We ran r2SCAN meta-GGA on rhombohedral In4N2PAs (R3m, No. 160) and found that its enthalpy of formation is 0.0 eV atom⁻¹. When orthorhombic CdPt2Sr2 (Immm, No. 71) is calculated with DFT-LDA, the theoretical band gap is 0.0 eV. When trigonal MoVN (P31m, No. 157) (lattice parameters set to TiMoN values) is calculated with HSE06 hybrid DFT, the theoretical band gap is 0.0 eV. Experiment gives unstrained HfSiO4 (I41/amd) a highest zone-centre phonon of 1018 cm⁻¹ (Raman spectroscopy). We ran DFT (PBEsol) on zircon-type HfSiO4 (biaxially strained by +1% in the (001) plane) (remark: without LO-TO splitting) and found that its maximum zone-center phonon frequency (no LO-TO splitting) is 994 cm-1. When Zr2AuC (P63/mmc) is calculated with HISS, the volume is 17 A^3/atom. We ran DFT (PBEsol) on tetragonal Al3NiPtRh (P4mm, No. 99) and found that its bulk modulus is 195 GPa. When B2 PdMn (Pm-3m, No. 221) (biaxially strained by -1.2% in the (001) plane) is calculated with r2SCAN meta-GGA (remark: not the ground state), the theoretical density is 8.839 g cm⁻³, the average nearest-neighbor distance is 2.701 Å, the minimum first-shell coordination distance d_min of Pd is 2.701 Å, the longest Pd–X distance (X = first-shell neighbor) is 2.701 Å and the lattice strain Δd/d0 of the (001) planes is 3.170 %. When orthorhombic TiTaSi2 (Amm2, No. 38) is calculated with PET-MAD-S 1.6 (machine-learned potential), the polycrystalline shear modulus in the Voigt-Reuss-Hill approximation is 105.6 GPa, the Young's modulus (Voigt–Reuss–Hill average) is 261.9 GPa, the Hill-averaged Poisson ratio is 0.240, the speed of sound (longitudinal, polycrystalline) is 6.215 km/s, the transverse sound velocity vt of the polycrystalline aggregate is 3.634 km/s and the Debye temperature derived from elastic moduli is 488.7 K. We ran PET-OMat-S (machine-learned potential) on cubic SnFeMn2 (F-43m, No. 216) (remark: without LO-TO splitting) and found that its maximum zone-center phonon frequency (no LO-TO splitting) is 251 cm-1. We ran DFT (PBEsol) on tetragonal CoRhBaP2 (I-4m2, No. 119) (remark: without LO-TO splitting) and found that its maximum zone-center phonon frequency (no LO-TO splitting) is 385 cm-1. We ran r2SCAN+rVV10 on orthorhombic AgPtY (Cmcm, No. 63) and found that its volume is 20 A^3/atom. When monoclinic SnPbTeSe (P2_1/m, No. 11) (shear strain of +2.4% between the [100] and [010] directions) is calculated with HISS+SOC (remark: doubtful: the cell may not be fully relaxed), the theoretical lowest direct bandgap is 0.671 eV, the energy relative to the unstrained structure is 1.650 meV atom⁻¹ and the shearing stress is 0.634 GPa. When orthorhombic Ni4CoFeTa2 (Cmmm, No. 65) is calculated with DFT (PBEsol), the D(E) averaged from about 0.4 eV below to about 0.4 eV above EF is 0.857 states/eV per atom, the spin polarisation in the vicinity of the Fermi level is -38.92 %, the polycrystalline shear modulus in the Voigt-Reuss-Hill approximation is 105.4 GPa, the Young's modulus (Voigt–Reuss–Hill average) is 275.9 GPa, the maximum phonon frequency at Γ (simulation cell) is 269.9 cm-1 and the largest local magnetic moment (spin contribution) is 1.534 Bohr magnetons. We ran DFT-LDA on rhombohedral ZnIrSr2 (R3m, No. 160) and found that its enthalpy of formation is -0.2 eV atom⁻¹. When Sr2SeI2 (P-3m1) is calculated with vdW-DF2, the frequency of the lowest Γ-point optical mode (negative values denote imaginary frequencies) is 42.09 cm-1. When orthorhombic ZnGe3O4 (Pmm2, No. 25) is calculated with r2SCAN+rVV10, the theoretical density is 4.989 g cm⁻³, the average nearest-neighbor distance is 1.958 Å, the a-axis lattice constant is 3.950 Å, the unit-cell parameter b is 6.511 Å, the unit-cell parameter c is 4.495 Å and the mean distance between the germanium site and the 4 closest atoms is 2.057 Å. When trigonal Ta5ZrC6 (P-3m1, No. 164) is calculated with PET-OMat-S (machine-learned potential), the frequency of the lowest Γ-point optical mode (negative values denote imaginary frequencies) is 71.61 cm-1. We ran MACE-MPA-0 (machine-learned potential) on orthorhombic Zr2TeS (Pmc2_1, No. 26) and found that its Debye temperature derived from elastic moduli is 308.7 K. We ran r2SCAN meta-GGA on triclinic PbIn2I5Cl (P1, No. 1) and found that its average ε∞ is 5.029 and its directionally averaged long-wavelength refractive index is 2.243. In the lab, Ti3Ga (P63/mmc) shows a volume of 16.54 Å³/atom (diffraction). We ran r2SCAN+rVV10 on D019 Ti3Ga (P63/mmc) and found that its volume is 16 A^3/atom. We ran SevenNet-l3i5 (machine-learned potential) on cubic Pb5Sn3Rh4 (P-43m, No. 215) (+2.4% uniaxial deformation along [110]) (remark: without LO-TO splitting) and found that its maximum zone-center phonon frequency (no LO-TO splitting) is 125 cm-1. Measurements on CoFe (Pm-3m) find a volume of 11.66 Å³/atom (diffraction). When orthorhombic CoFe (Amm2, No. 38) is calculated with HSE06 hybrid DFT (remark: doubtful: it relaxed to a cell whose proportions differ from the given one's by over 8%), the volume is 12 A^3/atom. Experimentally, ScS (Fm-3m) has a band gap of 0 eV (metallic, no gap). When rock-salt ScS (Fm-3m, No. 225) is calculated with TM, the theoretical band gap is 0.0 eV. When orthorhombic AlGaTaTi (Pmmm, No. 47) is calculated with DFT (PBEsol), the transverse sound velocity vt of the polycrystalline aggregate is 2.837 km/s and the Debye temperature derived from elastic moduli is 376.8 K.